DFT results

tetragonal Ga2PBr3 in I-42d
functional: r²SCAN
magnetic moment per atom: 0.00 μ_B/atom

tetragonal Ac3GeTe2 (001) in I4/mmm
functional: r2SCAN+rVV10
work function φ: 2.89 eV

TiW2O6 in P42/mnm
functional: r²SCAN
formation energy: -2.45 eV/atom

orthorhombic CsZr14Ga4Si8Bi2 (001) in Immm
functional: r²SCAN
E_surf: 0.24 J/m²

cubic Hf3GeO8 in P-43m
functional: r²SCAN
optical dielectric constant: 4.59
frequency of the lowest Γ-point optical mode: 107 cm⁻¹
highest Γ-point phonon frequency including LO–TO splitting: 765 cm⁻¹

ScVRu2 in Fm-3m, (100) surface
functional: r²SCAN
E_surf: 2.52 J/m²

Cs2Zn3Se4 in Ibam, neutral Zn vacancy
functional: r2SCAN+rVV10
vacancy-induced change in total magnetic moment: 0.00 μ_B

In2IrO6 in P42/mnm
functional: r2SCAN+rVV10
volumetric mass density: 7.85 g/cc
formation energy with respect to competing phases: 65 meV/atom
E_coh: 4.66 eV/atom

orthorhombic Ca3O(CO4) in Cmcm
functional: r²SCAN
volumetric mass density: 3.44 g/cc
E_coh: 5.77 eV/atom

AuTaO4 in Cmmm
functional: HSE
theoretical energy band gap: 2.62 eV

triclinic PtSb32O47 in P1
functional: r2SCANh
formation energy: -1.34 eV/atom

orthorhombic La3BC2N (010) in Cmcm
functional: GGA-PBEsol
work function φ: 2.18 eV

monoclinic AlB2P3 in Cc
functional: HSE
theoretical energy band gap: 1.59 eV

Hg2Cd5Zn2Te3Se6 in C2, neutral Cd vacancy, Cd-rich
functional: r2SCAN+rVV10
ΔE_f: 2.29 eV

monoclinic MnCr3O6 in P2_1
functional: r2SCAN+U
volumetric mass density: 5.18 g/cc
formation energy with respect to competing phases: 34 meV/atom

hexagonal LuNb3O6 in P-62m, point defect Va_O^0
functional: r2SCAN with the RPA's correction
RPA-corrected E_f(V_X) for the most electronegative element X: 5.96 eV

LaSI in Pbca
functional: an estimate of Ce³⁺'s light (PBEsol ΔSCF and a learned potential's force constants, scaled to measurement)
estimated Ce³⁺ 5d–4f photoluminescence (PL) energy: 3.06 eV

orthorhombic Mn3Fe (102) in Pmmm
functional: r²SCAN
work function φ: 4.29 eV

monoclinic Al2Te2Se in Cc, point defect Zn_Al
functional: r2SCAN+rVV10, against HSE06's band edges
energy separation between the deepest defect level and the nearest band edge: 0.73 eV
Zn acceptor level above the valence band maximum: 0.73 eV

tetragonal Ti2V10W3Ag5 in P4/mmm
functional: GGA-PBEsol
magnetic moment per atom: 0.00 μ_B/atom

cubic ordered Mg3As1.5P0.5 in Ia-3
functional: r²SCAN
volume: 23.0 Å^3/atom

cubic RbKTa2O6 in Fm-3m
functional: HSE
theoretical energy band gap: 3.52 eV

pyrite IrSe2 (100)
functional: RPBE
DFT-RPBE adsorption energy E_ads of H: -0.51 eV

α′-Ga2S3 in Cc
functional: r²SCAN
volumetric mass density: 3.55 g/cc
formation energy with respect to competing phases: -32 meV/atom
E_coh: 3.70 eV/atom
experimental value: density = 3.7 g/cm³, cohesive energy = 3.92 eV per atom (heats of formation)

LaHfTaO6 in P312
functional: r²SCAN
optical dielectric constant: 4.12
frequency of the lowest Γ-point optical mode: 69 cm⁻¹
highest Γ-point phonon frequency including LO–TO splitting: 740 cm⁻¹

Zn7GeF16 in C2
functional: r²SCAN
theoretical energy band gap: 3.59 eV

orthorhombic Hg4P2Se3 in P222_1
functional: HSE
theoretical energy band gap: 1.13 eV

tetragonal Y2O2Te in I4/mmm
functional: r2SCAN+D4
volume: 19.0 Å^3/atom

monoclinic Gd2MgSiO6 in P2_1/c
functional: r²SCAN
site magnetic moment (max.): 6.86 μ_B
magnetisation μ_0M: 0.00 T
ferromagnetic stabilization energy relative to the lowest competing magnetic order: -2 meV per magnetic atom

triclinic Cs2La4Y2Ge5Se7 (001) in P1
functional: GGA-PBEsol
E_surf: 0.20 J/m²

brownmillerite Sr2MnAlO5
functional: SCAN
volumetric mass density: 4.81 g/cc

monoclinic BaTe3O9 in P2_1/m
functional: HSE
volume: 14.6 Å^3/atom